First-principles data

compound & symmetry & case & method & remark & result & measured \\
\hline
Ga$_2$Al$_3$P$_2$As$_3$ & Imm2 & under biaxial strain of -3% in the (100) plane, other dimensions fixed & GFN1-xTB (tight binding) & - & energy difference ΔE with respect to the unstrained lattice 21.00 meV per atom; average in-plane stress (tensile positive) -5.423 GPa & - \\
LaBi$_2$FeO$_6$ & R3 & - & GGA-PBE & - & maximum local spin moment 3.906 μB & - \\
NdFeS$_3$ & Pm-3m & - & GGA-PBEsol & - & magnetic moment 1.2 μB per atom & - \\
ScGa$_2$AlO$_6$ & P4/mmm & - & MACE-MPA-0 (machine-learned potential) & - & enthalpy of formation -1.7 eV atom⁻¹ & - \\
ordered W$_{0.5}$Mo$_{0.5}$O$_3$ & - & 2D sheet, under an in-plane biaxial strain of -0.75% & GGA-PBE & - & avg. NN distance r$_{NN}$ 1.800 angstrom; thickness d from the bottommost to the topmost atom 6.547 angstrom; shortest Mo–X distance (X in the first shell) 1.674 angstrom; longest center-to-vertex distance in the Mo coordination polyhedron 1.674 angstrom & - \\
Pb2SSe & - & sheet & r²SCAN & doubtful & electron effective mass m* 0.15 mₑ & - \\
InAl3O6 & R-3 & - & GGA-PBEsol & - & enthalpy of formation -2.7 eV atom⁻¹ & - \\
In$_3$AlGa$_2$N$_6$ & P31m & - & r²SCAN & doubtful: it includes the strain energy of another functional's geometry & enthalpy of formation -0.5 eV atom⁻¹ & - \\
wurtzite MgO & P63mc & -1.6% uniaxial strain along [1-100] & GGA-PBEsol & - & frequency of the lowest Γ-point optical mode (negative values denote imaginary frequencies) 182.8 1/cm & - \\
LuInAl$_2$As$_4$ & P4/mmm & - & GGA-PBEsol & - & atomic volume 21 Å³/atom & - \\
Pb$_2$P$_2$O$_7$ & P2$_1$/c & biaxially strained by +3% in the (001) plane & GGA-PBEsol & - & atomic volume 16 Å³/atom & unstrained Pb2P2O7 (P-1): volume 13.86 Å³/atom (diffraction) \\
NbIr & Pmma & - & SCAN & doubtful: it includes the strain energy of another functional's geometry & enthalpy of formation -0.6 eV atom⁻¹ & - \\